{"compound": "wurtzite GaN", "space_group": "P6_3mc, hexagonal", "lab value": "volume = 11.52 Å³/atom (diffraction)", "method": "MS2", "V/N [A^3/atom]": 11.8}
{"compound": "V2Co3Cu3", "space_group": "C2/m, monoclinic", "method": "PBEsol", "V/N [A^3/atom]": 11.0}